DFT results

[DFT-PBEsol] B1 scandium arsenide: mean atomic volume = 19.8 Å^3/atom; vs expt.: volume = 20.39 Å³/atom (diffraction)
[MACE-MPA-0 (machine-learned potential)] SnGeBi4Te8 [C2/m], -2.25% biaxial strain in the (001) plane: mean atomic volume = 32.3 Å^3/atom
[rev-vdW-DF2] orthorhombic B7GaN4Sb4 [Pmm2, orthorhombic]: mean atomic volume = 16.8 Å^3/atom
[GFN1-xTB (tight binding)] trigonal Al2AsP [P3m1, trigonal], P3m1 ordering, 33% unlike pairs: mean atomic volume = 21.5 Å^3/atom
[DFT (r2SCAN)] rhombohedral SeTe4Zn5 [R3m, rhombohedral]: mean atomic volume = 27.4 Å^3/atom
[PET-OMAD-S (machine-learned potential)] orthorhombic CSi15 [Amm2, orthorhombic]: mean atomic volume = 18.5 Å^3/atom
[PET-OMat-S (machine-learned potential)] Sc2Nb2AuAg [P1], P1 order: mean atomic volume = 19.5 Å^3/atom
[DFT-PBE] tetragonal NbO6Sr2Ti [P4/mmm, tetragonal]: mean atomic volume = 12.8 Å^3/atom
[DFT-PBEsol] orthorhombic AuCuO4Rb2 [Amm2, orthorhombic]: mean atomic volume = 20.5 Å^3/atom
[DFT-PBE] tetragonal As2AuCo2Cu [P-4m2, tetragonal]: mean atomic volume = 14.6 Å^3/atom
[DFT-PBEsol] SrSnTi2O6 [P4mm]: mean atomic volume = 12.1 Å^3/atom
[r2SCAN+SOC] AgIn [C2/m]: mean atomic volume = 21.1 Å^3/atom
[DFT (r2SCAN)] hexagonal PbPtTh [P-62m, hexagonal]: mean atomic volume = 24.6 Å^3/atom
[PET-MAD-S 1.6 (machine-learned potential)] CuAu-ordered GaInSb2: mean atomic volume = 31.9 Å^3/atom
[rigid-ion Morse (force field)] bronze-phase titania, biaxial ε_∥ = +0.75%, (100) plane (remark: doubtful: it relaxed to a cell whose proportions differ from the given one's by over 8%): mean atomic volume = 12.3 Å^3/atom; vs expt.: unstrained TiO2 (P42/mnm): volume = 10.41 Å³/atom (diffraction)
[MACE-MPA-0+D3(BJ) (machine-learned potential)] rhombohedral Al2GaInO6 [R3, rhombohedral]: mean atomic volume = 9.8 Å^3/atom
[PET-MAD-S 1.6 (machine-learned potential)] orthorhombic C3Ge2Si5 [Imm2, orthorhombic]: mean atomic volume = 13.6 Å^3/atom
[DFT (r2SCAN)] monoclinic NiPd2PtSi4 [Pm, monoclinic]: mean atomic volume = 14.2 Å^3/atom
[DFT-PBEsol] PtNiGe [Pmn21]: mean atomic volume = 13.9 Å^3/atom
[PET-OMat-S (machine-learned potential)] cubic CoFeNiPb [F-43m, cubic]: mean atomic volume = 14.3 Å^3/atom
[DFT-PBEsol] orthorhombic CdMgO8S2 [Amm2, orthorhombic]: mean atomic volume = 11.8 Å^3/atom
[DFT-PBE] Ta4CrGe2Si [I4/mcm]: mean atomic volume = 15.7 Å^3/atom
[DFT-PBE] orthorhombic Ge3Si2Sn [Imm2, orthorhombic], biaxial ε_∥ = +2.4%, (001) plane: mean atomic volume = 25.1 Å^3/atom
[PBE+D4] monoclinic BiCu2S4Sb [P2_1/m, monoclinic]: mean atomic volume = 21.1 Å^3/atom